First-principles data

SrCaAuSb (strontium calcium gold antimonide) [F-43m], uniaxial strain ε = +0.75% along [100] by PET-OMAD-S (machine-learned potential) → atomic volume 27.3 A^3/atom
Ir6Zn3ZrAl2 intermetallic [Immm] by N12 → atomic volume 14.1 A^3/atom
Mo2Cr3Fe intermetallic [R-3m], under 4 GPa by PET-OMat-S (machine-learned potential) → atomic volume 12.6 A^3/atom
Li5AgCu4 [Cmmm] by HSE → atomic volume 14.3 A^3/atom
Cd2Hg4Te3SSe2 [P1] by r²SCAN → atomic volume 31.6 A^3/atom
silver oxide [Fm-3m] by optB88-vdW → atomic volume 15.8 A^3/atom [expt.: Ag2O (Pn-3m): volume = 17.50 Å³/atom (diffraction)]
InGa2Al3Sb6 [P3m1], at 1 GPa by DFT-LDA → atomic volume 28.9 A^3/atom
Cu2ZrAs2 (copper zirconium arsenide) [P-3m1] by GGA-PBEsol → atomic volume 16.7 A^3/atom
InGaAl2N4 (indium gallium aluminum nitride) [Amm2] by GGA-PBEsol → atomic volume 11.9 A^3/atom
LiHgBr3 (lithium mercury bromide) [C2/m], biaxially strained by +1% in the (001) plane by HSE06+D3(BJ) → atomic volume 28.2 A^3/atom
ordered In0.6Al0.4As [I-4m2] by r²SCAN → atomic volume 26.1 A^3/atom
NbPtSi (niobium platinum silicide) [P4/nmm] by GGA-PBEsol → atomic volume 15.3 A^3/atom [expt.: NbPtSi (Pnma): volume = 15.00 Å³/atom (diffraction)]
Co2HfSi2 [I4/mmm], -2% biaxial strain in the (110) plane by r²SCAN → atomic volume 12.7 A^3/atom
MgHg3STe3 [Amm2] by r²SCAN → atomic volume 32.5 A^3/atom
InGaYP3 [P63mc] by r²SCAN → atomic volume 25.7 A^3/atom
Mg2STe [R3m] by HSE → atomic volume 27.8 A^3/atom
Cd2ScIn3O8 (cadmium scandium indium oxide) [R-3m] by r²SCAN → atomic volume 13.7 A^3/atom
BaAg2SnS2Se2 [C2], biaxially strained by +2% in the (001) plane by GGA-PBEsol → atomic volume 26.3 A^3/atom
BaRaCaTeO6 [F-43m] by PET-MAD-S 1.6 (machine-learned potential) → atomic volume 15.2 A^3/atom
silver dicyanamide [Cmcm] by rVV10 (remark: doubtful: it relaxed to a cell whose proportions differ from the given one's by over 8%) → atomic volume 14.1 A^3/atom [expt.: AgC2N3 (Pnma): volume = 14.53 Å³/atom (diffraction)]
ZnGa2SSe3 [P1] by PBEsol+D3(BJ) → atomic volume 21.8 A^3/atom
magnesium carbonate [P321], uniaxial strain ε = +1% along [0001] by MS0 → atomic volume 9.5 A^3/atom [expt.: unstrained MgCO3 (R-3c): volume = 9.32 Å³/atom (diffraction)]
SnVAsO6 [P312] by MACE-MPA-0 (machine-learned potential) (remark: not the ground state) → atomic volume 11.1 A^3/atom
Hf2ZrTi3Nb3Pd3 [Cmm2] by HSE → atomic volume 17.7 A^3/atom